{"compound": "gold(I) chloride", "space_group": "No. 138", "method": "GLLB-SC", "calculated Eg [eV]": 3.08}
{"compound": "Cd2ZnS2Se", "space_group": "I-4m2", "system": "+1% biaxial strain in the (001) plane, other dimensions held", "method": "PET-OMat-S (machine-learned potential)", "lowest zone-center optical phonon frequency (negative if imaginary) [1/cm]": 46.29}
{"compound": "Ta5Ge3", "space_group": "No. 140", "system": "+1.5% (001) biaxial strain", "method": "PBE", "DOS within ~0.4 eV of EF [states/eV per atom]": 0.400, "strain energy [meV/atom]": 7.995, "mean biaxial stress (tension positive) [GPa]": 5.003}
{"compound": "alpha-Ga2O3", "space_group": "R-3c", "system": "+1% uniaxial strain along [0001]", "measured": "Ga2O3 (alpha (corundum, rhombohedral), R-3c): electron mass 0.316 m_e (film, along c, infrared ellipsometry)", "method": "LDA", "electron effective mass [mₑ]": 0.22}